DFT results

## Co<sub>3</sub>Mn<sub>2</sub>Ni<sub>3</sub> (P-4m2)
PET-OMat-S (machine-learned potential) results
volume: 11.1 Å³/atom

## ordered AlP<sub>0.5</sub>As<sub>0.5</sub> (Cm)
PET-MAD-S 1.6 (machine-learned potential) results
volume: 21.7 Å³/atom

## O<sub>6</sub>SnSr<sub>2</sub>Zr (I4/m), +1.5% biaxial strain in the (001) plane
PET-MAD-S 1.6 (machine-learned potential) results
volume: 13.9 Å³/atom

## S<sub>3</sub>W (P4/ncc), at 6 GPa
PBEsol results
volume: 19.9 Å³/atom

## Al<sub>3</sub>O<sub>6</sub>Y (R3), -2.4% uniaxial strain along [0001]
LDA results
volume: 9.2 Å³/atom

## CdO<sub>6</sub>Zn<sub>5</sub> (Cm)
AM05 results
volume: 12.5 Å³/atom

## CuWO4 (P-1), +0.5% uniaxial strain along [010]
MACE-MPA-0 (machine-learned potential) results
volume: 11.9 Å³/atom
experimental value: unstrained CuWO4 (P-1): volume 11.10 Å³/atom (diffraction)

## Y2CoAl8 (P4/mmm), at 5 GPa
rSCAN results
volume: 16.9 Å³/atom

## TaNbRu5Co (Immm), -1.5% uniaxial strain along [100]
PBE results
volume: 14.3 Å³/atom

## CaF<sub>6</sub>Sn (R-3)
PBE results
remark: doubtful
volume: 18.6 Å³/atom

## Cu<sub>5</sub>Ni (P4/mmm), -0.5% uniaxial strain along [100]
PBEsol results
volume: 11.1 Å³/atom

## NiPdSi2 (P21), +3% biaxial strain in the (100) plane
r²SCAN results
volume: 13.0 Å³/atom

## V2PdNiSi2 (R3m)
PET-OMat-S (machine-learned potential) results
volume: 15.1 Å³/atom

## Al<sub>2</sub>GaIn<sub>3</sub>N<sub>6</sub> (Cm), -2% uniaxial strain along [100]
PBEsol results
volume: 12.9 Å³/atom

## As<sub>3</sub>In<sub>6</sub>NP<sub>2</sub> (P3m1)
LDA results
volume: 24.5 Å³/atom

## O<sub>6</sub>Si<sub>2</sub>Sn (C2)
RPBE results
volume: 14.9 Å³/atom

## half-Heusler BiPdY
PBEsol results
volume: 24.3 Å³/atom

## La<sub>2</sub>O<sub>9</sub>Ta<sub>2</sub> (C2/m)
PET-OMat-S (machine-learned potential) results
volume: 15.1 Å³/atom

## beta′-AgZn (Pm-3m)
PET-OMat-S (machine-learned potential) results
volume: 16.1 Å³/atom
experimental value: volume 15.72 Å³/atom (diffraction)

## Cr<sub>4</sub>LiNa<sub>2</sub>O<sub>8</sub> (Pmmn)
PBE+U results
volume: 11.1 Å³/atom

## CNTaV (Pmm2), +0.75% uniaxial strain along [100]
r²SCAN results
volume: 10.1 Å³/atom

## Hf<sub>2</sub>O<sub>6</sub>Ti (C222)
optB88-vdW results
volume: 22.9 Å³/atom

## HfC (P63mc)
PBEsol results
volume: 14.2 Å³/atom

## GeO<sub>2</sub>PbS<sub>2</sub> (Cmmm)
MACE-MPA-0 (machine-learned potential) results
volume: 17.5 Å³/atom

## GeIrNiSi (Pm)
PBEsol results
volume: 13.9 Å³/atom

## BeCaO2 (I-42d)
PBEsol results
volume: 10.1 Å³/atom

## Hf<sub>2</sub>NbO<sub>8</sub>Sc (Cmm2)
MACE-MPA-0 (machine-learned potential) results
volume: 12.5 Å³/atom

## MoN<sub>4</sub>Zr<sub>3</sub> (Cmmm), +1.5% uniaxial strain along [010]
PET-OMAD-S (machine-learned potential) results
volume: 11.4 Å³/atom

## AlH<sub>4</sub>K (I-4m2)
PBE results
volume: 16.1 Å³/atom
experimental value: AlH4K (I41/a): volume 15.62 Å³/atom (diffraction)

## Chevrel-phase InMo<sub>6</sub>Se<sub>8</sub>, -1% biaxial strain in the (0001) plane
PBEsol results
volume: 20.1 Å³/atom

## GeSi3C3Sn (P3m1), -1.2% biaxial strain in the (11-20) plane
PBE results
volume: 14.1 Å³/atom

## PtSe<sub>2</sub>Te<sub>2</sub>W (P3m1)
rev-vdW-DF2 results
volume: 24.1 Å³/atom